Calculated properties

CsHf2N3 in P-3m1
functional: r2SCAN, harmonic
lowest Γ-point optical phonon frequency (r2SCAN, negative if imaginary): 49 cm^-1
highest Γ-point phonon frequency without LO-TO splitting (r2SCAN): 627 cm^-1
lowest cell-doubling phonon frequency (r2SCAN, negative if imaginary): 28 cm^-1
largest imaginary phonon frequency (r2SCAN, given as negative, 0 if none): 0 cm^-1
maximum phonon frequency (r2SCAN): 663 cm^-1
average phonon frequency (r2SCAN): 306 cm^-1

beryllium telluride (BeTe) in Pnma
functional: r2SCAN+rVV10, harmonic
lowest Γ-point optical phonon frequency (r2SCAN, negative if imaginary): 49 cm^-1
highest Γ-point phonon frequency without LO-TO splitting (r2SCAN): 531 cm^-1
lowest cell-doubling phonon frequency (r2SCAN, negative if imaginary): 28 cm^-1
largest imaginary phonon frequency (r2SCAN, given as negative, 0 if none): 0 cm^-1
maximum phonon frequency (r2SCAN): 534 cm^-1
average phonon frequency (r2SCAN): 272 cm^-1
measured: BeTe (F-43m): highest zone-centre phonon = 461 cm⁻¹ (film, Raman scattering)